mBJ gives LuScTaNbO8 [P2] (remark: doubtful) a hole effective mass (harmonic mean over directions) of 3.158 m_e. DFT (LDA) predicts that B3N2As [C2/m] has a near-Fermi-level density of states (DOS, window half-width ≈ 0.4 eV) of 0.113 states/eV per atom. DFT (r2SCAN) gives L10 NiFe(110) [P4/mmm] (10.5-Å-thick slab) (remark: doubtful: it includes the strain energy of another functional's geometry) a surface energy per unit area of 2.58 J/m2. DFT-PBEsol gives a 2D form of PtS2 [P-3m1] (3L) an electron affinity (EA) of 4.70 eV. DFT-PBE gives HfTa3Nb2N6 [Cm] a near-Fermi-level density of states (DOS, window half-width ≈ 0.4 eV) of 0.314 states/eV per atom. DFT-PBEsol gives Li2CuW2O8 [P-1] a maximum local spin moment of 0.568 μB. Experimentally, it has an ordered moment of 0.65 μB (for Cu, at 1.5 K, by neutron diffraction, on a polycrystal). HSE06@PBE gives SiGeP2Br2 [C2] a calculated bandgap of 1.38 eV. HSE06@PBE predicts that AlB3N2P2(010) [Cm] (4.6-Å-thick slab) has a calculated bandgap of 1.31 eV. MACE-MPA-0 (machine-learned potential) gives a germanium substitutional on indium (Ge_In) in InAlS3 [R3c] (on 1 of 6 sublattice sites) a ΔE_sub of 1.12 eV. hybrid DFT (HSE06) gives W4S7Se [Pm] a calculated max. energy gap near E_F of 1.412 eV and a calculated E_gap (HOMO-LUMO) of 1.412 eV. DFT-PBEsol gives HfGeO4(100) [I-4m2] (7.7-Å-thick slab) a ⟨d_NN⟩ of 1.866 Å, a slab thickness between the outermost nuclei of 6.149 Å and a shortest interatomic contact of 1.747 Å. hybrid DFT (HSE06) gives a 2D form of GaTe (in-plane strain ε_xx = ε_yy = +2.4%) an electron affinity (EA) of 3.82 eV. vdW-DF-cx predicts that CaMg3F8 [Pm-3m] (remark: doubtful: the cell and its end members may not have kept one structure) has a formation energy referenced to the Fm-3m phases of CaF2 and MgF2 of 30.46 meV/atom. rVV10 predicts that a 2D form of TaMo3Se8 [Cm] (1 layer thick) has a WF of 5.42 eV. DFT (r2SCAN) gives a neutral Hf vacancy in HfTiO4 [C2/m] (36-atom cell, from the pure elements) (remark: doubtful: it includes the strain energy of another functional's geometry) a formation energy E_f of 15.01 eV. DFT (LDA) predicts that a 2D form of 2H-LaBr2 [P63/mmc] (3L) has a cleavage energy of 0.15 J/m2.